Computed values

compound  symmetry  system  functional  remark  result  lab value
SbGa$_{3}$N$_{4}$  Pm  -  GFN1-xTB (tight binding)  -  cell volume per atom 13 Å³ per atom  -
Ru$_{3}$Fe$_{3}$S$_{8}$  R$\bar{3}$m  -  revPBE  -  magnetic moment per atom 0.4 μB per atom  -
Sr$_{2}$CuO$_{2}$Br$_{2}$  I4/mmm  -  PBE+D3(BJ)  -  lattice constant a 3.992 angstrom; lattice constant c 17.09 angstrom; theoretical density 5.250 g/cm^3; ⟨d$_{NN}$⟩ 2.479 angstrom  a = 3.991, c = 17.136 Å (single crystal, single-crystal X-ray diffraction)
B1 Ir6 Sc1 Ta1  F-43m  -  PBEsol  -  D(E) averaged from about 0.2 eV below to about 0.2 eV above E$_{F}$ 0.376 states/eV per atom  -
HfTiNi$_{2}$Sn$_{2}$  Pmn2$_{1}$  under biaxial strain of +3% in the (100) plane  HSE03  -  calculated direct gap E$_{g}$,dir 0.221 eV  -
PtPdSi$_{2}$  P2$_{1}$/m  -  LDA  -  enthalpy of formation -0.7 eV per atom  -
LiNiO$_{6}$Cl  P312  under biaxial strain of -1% in the (11$\bar{2}$0) plane  PBE  -  cell volume per atom 10 Å³ per atom  -
YScSi  I4/mmm  -  PBE  -  D(E) averaged from about 0.2 eV below to about 0.2 eV above E$_{F}$ 1.268 states/eV per atom; Hill-averaged shear modulus G$_{H}$ 49.24 GPa; Young's modulus (Voigt–Reuss–Hill average) 121.0 GPa; elastic stiffness c11 119.7 GPa; elastic stiffness c12 52.87 GPa; elastic stiffness c13 37.33 GPa  -
normal spinel MgGa$_{2}$O$_{4}$  -  at 3 gigapascals  PBEsol  -  softest optical mode frequency at q = 0 (negative if unstable) 132.5 1/cm; orientationally averaged electronic relative permittivity ε$_{r}$,∞ 3.649; directionally averaged long-wavelength refractive index 1.910; optical birefringence (extraordinary minus ordinary) 0.000  MgGa2O4 (spinel, Fd-3m) at ambient pressure: refractive index 2 (single crystal, at 300 nm, ellipsometry)
TaNbO5  P21/m  +2.25% shear strain between [010] and [100]  PBE  -  m$_{h}$* (harmonic average over directions) 2.468 m₀; elastic strain energy 1.236 meV per atom; shear stress 1.238 GPa  -
Ag5NiSn2  Pmmn  +1.6% biaxial strain in the (100) plane, other dimensions held  PBEsol  -  calculated bandgap energy 0.0 eV  -
hcp Ir  -  -  GFN1-xTB (tight binding)  without LO-TO splitting  top zone-centre optical mode 104 1/cm  -
Zn$_{5}$S$_{4}$Se  I$\bar{4}$m2  -  mBJ  -  m$_{h}$* (harmonic average over directions) 0.594 m₀  -
LiCNS  P6$_{3}$mc  -  GW (G0W0 from PBE)  -  calculated bandgap energy 7.1 eV  -
Nb$_{2}$O$_{5}$  Cmmm  +0.8% axial strain in the [100] direction  SevenNet-0 (machine-learned potential)  -  elastic strain energy 0.530 meV per atom; σ (uniaxial, tension positive) 1.487 GPa  -
HfTiO$_{4}$  P$\bar{4}$m2  at 12 gigapascals  GW (G0W0 from LDA)  -  calculated direct gap E$_{g}$,dir 4.133 eV  -
Re2Fe3C  P41212  -  PBE  -  cell volume per atom 12 Å³ per atom  -
K2NiF4-type Ca2SiO4  I4/mmm  -1% biaxial strain in the (110) plane  PBEsol  without LO-TO splitting  top zone-centre optical mode 764 1/cm  -
Cu$_{2}$InAlO$_{4}$  P$\bar{3}$m1  -  WC  -  enthalpy of formation -1.5 eV per atom  -
Zn$_{2}$As$_{2}$O$_{7}$  C2/m  under biaxial strain of +1% in the (100) plane  PBE  -  elastic strain energy 1.248 meV per atom; mean in-plane stress (negative in compression) 1.776 GPa  -
InSbSe$_{2}$Te  R3m  -  PBE+D3(BJ)  -  cell volume per atom 28 Å³ per atom  -
Fe$_{4}$CoNi  Pm  -  PBEsol  -  D(E) averaged from about 0.2 eV below to about 0.2 eV above E$_{F}$ 0.929 states/eV per atom; spin polarisation of the electronic states near the Fermi level -34.42 %; maximum local spin moment 2.522 Bohr magnetons  -
InGaSe2  P63mc  -  PBE+D3(BJ)  -  softest optical mode frequency at q = 0 (negative if unstable) 18.18 1/cm  -
NbMoN$_{2}$  P$\bar{3}$m1  under biaxial strain of +2% in the (0001) plane  r²SCAN+rVV10  -  D(E) averaged from about 0.2 eV below to about 0.2 eV above E$_{F}$ 0.411 states/eV per atom; Fermi velocity averaged over the Fermi surface 5.689 10⁵ m/s  -
La$_{2}$WO$_{6}$  P2$_{1}$2$_{1}$2$_{1}$  -  AM05  -  calculated direct gap E$_{g}$,dir 3.312 eV  -
ZrWMo$_{2}$Si$_{4}$  Pmm2  -  r2SCAN  -  D(E) averaged from about 0.2 eV below to about 0.2 eV above E$_{F}$ 0.455 states/eV per atom  -
CoNi$_{3}$B$_{2}$  C2  under biaxial strain of -1.2% in the (100) plane  PBE  -  lattice constant a 6.613 angstrom; cell parameter along the b axis 4.913 angstrom; lattice constant c 6.454 angstrom; theoretical density 8.232 g/cm^3; ⟨d$_{NN}$⟩ 2.096 angstrom; minimum first-shell coordination distance d$_{min}$ of B 2.074 angstrom  -
CoSe  P63/mmc  -2.4% uniaxial strain along [0001]  PBEsol  -  D(E) averaged from about 0.2 eV below to about 0.2 eV above E$_{F}$ 0.904 states/eV per atom; elastic strain energy 5.010 meV per atom; σ (uniaxial, tension positive) -4.957 GPa  -
BiIn$_{3}$Se$_{3}$Te$_{3}$  -  isolated sheet  r2SCAN  doubtful  valence band maximum below the vacuum level 5.8 eV  -
Fe$_{2}$RhAl  P4/mmm  -  PBEsol  -  enthalpy of formation -0.2 eV per atom  -
trigonal Te  -  +2% axial strain in the [11$\bar{2}$0] direction  LDA  -  cell volume per atom 31 Å³ per atom  unstrained Te (P3221): volume 33.77 Å³/atom (diffraction)
cubic perovskite YAlO3  Pm-3m  -  PBE  -  enthalpy of formation -3.2 eV per atom  YAlO3 (perovskite, Pnma): formation enthalpy -1813.4 kJ/mol (298 K)